[r²SCAN] Ca3Se2Te in #164: volume = 28.3 Å³/atom
[HISS] Zr2CoNi in #11, +1% biaxial strain in the (001) plane: volume = 16.1 Å³/atom
[PET-OMat-S (machine-learned potential)] Sr2AuAs in #225: volume = 28.3 Å³/atom
[PBEsol] Mg2ZnO3 in #164: volume = 9.5 Å³/atom
[PBEsol] ZrMoIr6 in #123: volume = 14.7 Å³/atom
[r2SCAN+SOC] CoNi3Cu2Sn2 in #69, at 6 GPa: volume = 12.5 Å³/atom
[PBEsol] YRhSe in #216: volume = 20.2 Å³/atom
[r²SCAN] ordered Mg0.5Zn0.5O in #65, +1.5% biaxial strain in the (001) plane: volume = 12.5 Å³/atom
[r2SCAN+D3(BJ)] TaWSe3Te in #156: volume = 22.5 Å³/atom
[optB86b-vdW] Sc2TiGa in P4/mmm: volume = 19.3 Å³/atom
[HSE06] Y2B3C in #44: volume = 11.2 Å³/atom
[HSE06] In3Al2Sb3As2 in #160, at 1.5 GPa: volume = 29.2 Å³/atom
[rSCAN] indium monotelluride-II: volume = 30.3 Å³/atom; vs measured: volume = 29.22 Å³/atom (diffraction)
[r2SCAN+D3(BJ)] Cd4STe3 in P3m1: volume = 32.1 Å³/atom
[LDA] silver indium selenide (AgInSe2) in #166: volume = 21.2 Å³/atom; vs measured: AgInSe2 (I-42d): volume = 27.27 Å³/atom (diffraction)
[HSE06] In2AlGaP2Sb2 in #8, -0.8% biaxial strain in the (010) plane: volume = 26.8 Å³/atom
[r²SCAN] potassium hexafluoroaurate (KAuF6) in #148: volume = 14.6 Å³/atom; vs measured: KAuF6 (R-3m): volume = 14.83 Å³/atom (diffraction)
[r²SCAN] PtZn2 in #139: volume = 14.4 Å³/atom
[LDA] NaIF2 in P63/mmc: volume = 19.0 Å³/atom
[r²SCAN] Pb2TiZrO6 in #99: volume = 13.7 Å³/atom
[HSE06] FeSi-type rhodium germanide: volume = 14.5 Å³/atom; vs measured: RhGe (Pnma): volume = 15.01 Å³/atom (diffraction)
[HSE06] Sc6Zn2HgAl3 in Cmmm: volume = 19.5 Å³/atom
[rVV10+SOC] PoAlGaS4 in #82: volume = 24.9 Å³/atom
[SG4] CuAsTe in Pmn21: volume = 20.4 Å³/atom
[SCAN] Co2Si2Ge in #164: volume = 12.1 Å³/atom
[vdW-DF] α-titanium, -1.2% biaxial strain in the (10-10) plane: volume = 17.6 Å³/atom; vs measured: unstrained Ti (P63/mmc): volume = 17.66 Å³/atom (diffraction)
[EAM (force field)] FeNiCu2 in #119: volume = 11.7 Å³/atom
[r2SCAN+D3(BJ)] As2Sb2S3Te3 in #166: volume = 25.6 Å³/atom
[SevenNet-0 (machine-learned potential)] Ta3Pd2 in #139, -1% biaxial strain in the (001) plane: volume = 17.0 Å³/atom
[optB88-vdW] Si3GeS6Se2 in P1: volume = 25.2 Å³/atom
[PET-OMat-S (machine-learned potential)] B4AsP3 in #215: volume = 12.3 Å³/atom
[PET-OMAD-S (machine-learned potential)] LiScCu4 in F-43m: volume = 13.6 Å³/atom